Calculated properties

r2SCAN meta-GGA run on Al3Ru2Mg (No. 123), Ca substituting for Mg, 1 in every 9 substituted finished: cell length a = 3.074 angstrom, unit-cell parameter c = 9.486 angstrom, mean distance between the dopant and its 14 nearest neighbours = 3.056 angstrom, atomic volume change ΔΩ/Ω0 = 1.444 %
HSE06 hybrid DFT run on Ta2MgO6 (No. 136), Pt substituting for Mg, 1 in every 4 substituted finished: cell length a = 4.743 angstrom, unit-cell parameter c = 9.261 angstrom, mean distance between the dopant and its 6 nearest neighbours = 2.238 angstrom, atomic volume change ΔΩ/Ω0 = 1.635 %
r2SCAN meta-GGA run on Sr5Ge3 (I4/mcm), La substituting for Sr (4-fold site), 5% La finished: cell length a = 8.138 angstrom, unit-cell parameter c = 15.82 angstrom, mean distance between the dopant and its 4 nearest neighbours = 3.201 angstrom, atomic volume change ΔΩ/Ω0 = -0.448 %
r2SCAN meta-GGA run on CoCaSi (No. 129) finished: cell length a = 3.864 angstrom, unit-cell parameter c = 7.694 angstrom; vs experimental value: a = 3.977, c = 7.089 Å (X-ray diffraction)
r2SCAN meta-GGA run on AlWO4 (No. 65) finished: cell length a = 6.341 angstrom, b-axis lattice constant = 6.644 angstrom, unit-cell parameter c = 2.830 angstrom, mass density = 7.655 g/cm³, average nearest-neighbour interatomic distance = 1.896 angstrom, W–neighbour distance averaged over the 6 closest atoms = 1.978 angstrom; vs experimental value: AlWO4 (C2/m): density = 7.69 g/cm³ (single crystal)
r2SCAN meta-GGA run on enargite-type Cu3SbS4, Nb substituting for Sb, 1 in every 4 substituted finished: cell length a = 7.532 angstrom, b-axis lattice constant = 6.518 angstrom, unit-cell parameter c = 6.255 angstrom, mean distance between the dopant and its 4 nearest neighbours = 2.323 angstrom, atomic volume change ΔΩ/Ω0 = -0.811 %
r2SCAN meta-GGA run on alpha-GaAgO2, Cr substituting for Ga, 1 in every 7 substituted finished: cell length a = 2.992 angstrom, unit-cell parameter c = 18.62 angstrom, mean distance between the dopant and its 6 nearest neighbours = 1.999 angstrom, atomic volume change ΔΩ/Ω0 = 0.021 %
r2SCAN meta-GGA run on Y3Sc2In2N7 (R3m), Ti substituting for Y (site 1 of 3), 1 in 9 finished: cell length a = 3.332 angstrom, unit-cell parameter c = 56.23 angstrom, mean distance between the dopant and its 6 nearest neighbours = 2.216 angstrom, atomic volume change ΔΩ/Ω0 = -1.823 %
HSE06 hybrid DFT run on Si2N2O (Cmc21), Ru substituting for Si, 6.25% Ru finished: cell length a = 8.992 angstrom, b-axis lattice constant = 5.516 angstrom, unit-cell parameter c = 4.873 angstrom, mean distance between the dopant and its 4 nearest neighbours = 1.894 angstrom, atomic volume change ΔΩ/Ω0 = 1.652 %
r2SCAN meta-GGA run on 6H-ZnS (P63mc), Pt substituting for Zn (site 1 of 3), 16.7% Pt finished: cell length a = 3.786 angstrom, unit-cell parameter c = 18.84 angstrom, mean distance between the dopant and its 4 nearest neighbours = 2.351 angstrom, atomic volume change ΔΩ/Ω0 = -0.430 %
DFT (PBEsol) run on Ag4SiSe4 (No. 8) finished: cell length a = 8.943 angstrom, b-axis lattice constant = 8.786 angstrom, unit-cell parameter c = 6.560 angstrom
r2SCAN meta-GGA run on WAs2 (No. 12) finished: cell length a = 9.085 angstrom, b-axis lattice constant = 3.350 angstrom, unit-cell parameter c = 7.716 angstrom; vs experimental value: a = 9.085, b = 3.318, c = 7.69 Å (powder, X-ray diffraction, on the paper's own axes)
r2SCAN meta-GGA run on La3GeS2 (No. 164) finished: cell length a = 4.303 angstrom, unit-cell parameter c = 10.33 angstrom, mass density = 5.545 g/cm³, average nearest-neighbour interatomic distance = 2.993 angstrom, shortest nearest-neighbor distance = 2.966 angstrom
r2SCAN meta-GGA run on HfNbNiSi2 (C2/m), Mn substituting for Ni, 1 in 6 finished: cell length a = 9.538 angstrom, b-axis lattice constant = 3.834 angstrom, unit-cell parameter c = 9.261 angstrom, mean distance between the dopant and its 4 nearest neighbours = 2.294 angstrom, atomic volume change ΔΩ/Ω0 = 0.286 %
r2SCAN meta-GGA run on CuO (No. 131), F substituting for O, 5% F doping finished: cell length a = 2.901 angstrom, unit-cell parameter c = 5.146 angstrom, mean distance between the dopant and its 4 nearest neighbours = 2.062 angstrom, atomic volume change ΔΩ/Ω0 = 0.879 %
r2SCAN meta-GGA run on AlGa2B2As5 (No. 8), Te substituting for B (site 1 of 2), 1 in every 12 substituted finished: cell length a = 19.82 angstrom, b-axis lattice constant = 3.810 angstrom, unit-cell parameter c = 5.335 angstrom, mean distance between the dopant and its 4 nearest neighbours = 2.760 angstrom, atomic volume change ΔΩ/Ω0 = 2.869 %
r2SCAN meta-GGA run on RuB2 (No. 59), Li substituting for Ru, 1 in every 8 substituted finished: cell length a = 2.835 angstrom, b-axis lattice constant = 4.614 angstrom, unit-cell parameter c = 4.054 angstrom, mean distance between the dopant and its 8 nearest neighbours = 2.205 angstrom, atomic volume change ΔΩ/Ω0 = -1.409 %
HSE06 hybrid DFT run on TaCuSrS4 (No. 11) finished: cell length a = 5.713 angstrom, b-axis lattice constant = 8.867 angstrom, unit-cell parameter c = 7.682 angstrom
r2SCAN meta-GGA run on GaCo2Nb2Sb (No. 122), Hf substituting for Nb, 1 in every 8 substituted finished: cell length a = 5.837 angstrom, unit-cell parameter c = 11.63 angstrom, mean distance between the dopant and its 10 nearest neighbours = 2.786 angstrom, atomic volume change ΔΩ/Ω0 = 0.940 %
r2SCAN meta-GGA run on Ga4V2Mg (No. 139), Zr substituting for vanadium, 1 in every 8 substituted (remark: doubtful: the cells may be in different spin or electronic states, so their differences needn't come from the stated change) finished: cell length a = 6.520 angstrom, unit-cell parameter c = 5.384 angstrom, mean distance between the dopant and its 10 nearest neighbours = 2.786 angstrom, atomic volume change ΔΩ/Ω0 = 6.216 %
r2SCAN+D3(BJ) run on ordered Hf0.5Zr0.5STe (No. 12) (remark: doubtful: a label or description may not fit the structure that was computed) finished: cell length a = 6.564 angstrom
r2SCAN meta-GGA run on AgLaSrSTe2 (No. 63), Bi substituting for Te, 1 in every 12 substituted finished: cell length a = 4.462 angstrom, b-axis lattice constant = 14.63 angstrom, unit-cell parameter c = 10.99 angstrom, average nearest-neighbor distance at the doped site = 2.855 angstrom, atomic volume change ΔΩ/Ω0 = -0.005 %
r2SCAN meta-GGA run on ZrTi2Sn2S10, As substituting for S (next to 3 Ti) in a sheet, 1 in 30 finished: cell length a = 3.594 angstrom, b-axis lattice constant = 31.13 angstrom, distance between the outermost atomic planes = 3.309 angstrom, mean distance between the dopant and its 3 nearest neighbours = 2.631 angstrom, ΔA_atom/A_atom = -0.314 %
r2SCAN meta-GGA run on ordered K0.5Na0.5TaO3 (No. 225) finished: cell length a = 7.936 angstrom